{"formula": "alpha-stannous selenide", "sg": "Pnma", "case": "free-standing 2D crystal, 1 layer", "xc": "rev-vdW-DF2", "cleaving energy [J m-2]": 0.5}
{"formula": "Pt6SiGe3", "sg": "C2/m", "xc": "PET-OMat-S (machine-learned potential)", "bulk elastic modulus [GPa]": 172}
{"formula": "strontium titanium trioxide", "sg": "Pm", "case": "substitutional gallium on the titanium site (GaTi), 1 in 6", "xc": "DFT (r2SCAN)", "remark": "doubtful: it includes the strain energy of another functional's geometry", "energy of substitution [eV]": 6.0}
{"formula": "Na1 S1 Se1 Y1", "sg": "Cm", "xc": "DFT (r2SCAN)", "ρ [g/cm^3]": 3.836, "average nearest-neighbor distance [angstrom]": 2.818, "lattice parameter along the a axis [angstrom]": 7.021, "lattice parameter b [angstrom]": 12.16, "cell length c [angstrom]": 7.169, "β (conventional cell) [deg]": 108.9}
{"formula": "copper diphosphide(001) surface", "sg": "P21/c", "case": "3.5 Å film", "xc": "DFT (PBE)", "calculated band gap [eV]": 0.0, "measured": "bulk CuP2 (P21/c): band gap 1.55 eV (optical absorption edge at room temperature)"}
{"formula": "titanium tantalum silicide TiTaSi4", "sg": "P21/m", "case": "(010) facet, 5.4 Å film", "xc": "DFT-LDA", "remark": "doubtful: it includes the strain energy of another functional's geometry", "surface energy per unit area [J m-2]": 1.9}
{"formula": "Ge2 N4 Sn1", "sg": "R3m", "xc": "rVV10", "me* [m_0]": 0.09}
{"formula": "B1 yttrium(III) nitride(110) surface", "case": "6.9 Å film", "xc": "hybrid DFT (HSE06)", "conduction band minimum below the vacuum level [eV]": 1.7}
{"formula": "titanium molybdenum silicide Ti2MoSi6", "sg": "C222", "case": "neutral interstitial oxygen atom (O(i)), 36-atom cell", "xc": "r²SCAN+rVV10", "DOS near EF (about ±0.4 eV) [states/eV per atom]": 0.293}
{"formula": "vanadium tantalum carbide VTaC2", "sg": "P4/mmm", "xc": "r²SCAN+SOC", "DOS near EF (about ±0.2 eV) [states/eV per atom]": 0.484, "Fermi-surface average of vF [10⁵ m/s]": 5.368}
{"formula": "scandium indium oxide ScIn3O6", "sg": "R3", "case": "neutral indium-site vacancy (VIn) (site 1 of 3), 30-atom cell, from the pure elements", "xc": "DFT-LDA", "remark": "doubtful: it includes the strain energy of another functional's geometry", "ΔEf [eV]": 9.2}
{"formula": "Ag3Sb", "sg": "Pmmn", "xc": "PET-OMat-S (machine-learned potential)", "cell volume per atom [Å^3/atom]": 20, "measured": "volume 19.03 Å³/atom (diffraction)"}
{"formula": "ordered Hf0.5Zr0.5N(11-20) surface", "sg": "P-6m2", "case": "6.3 Å film", "xc": "DFT (PBE)", "surface energy per unit area [J m-2]": 2.4}
{"formula": "Cu-Al compound Cu4Al3", "sg": "C2/m", "case": "(100) facet, 8.4 Å film", "xc": "DFT (PBEsol)", "DOS near EF (about ±0.2 eV) [states/eV per atom]": 0.323}
{"formula": "niobium tungsten selenide NbWSe4", "sg": "P-6m2", "xc": "r²SCAN+rVV10", "DOS near EF (about ±0.4 eV) [states/eV per atom]": 0.381}
{"formula": "orthorhombic SrCuO2(001) surface", "case": "6.0 Å film", "xc": "DFT (PBE)", "surface energy per unit area [J m-2]": 0.9}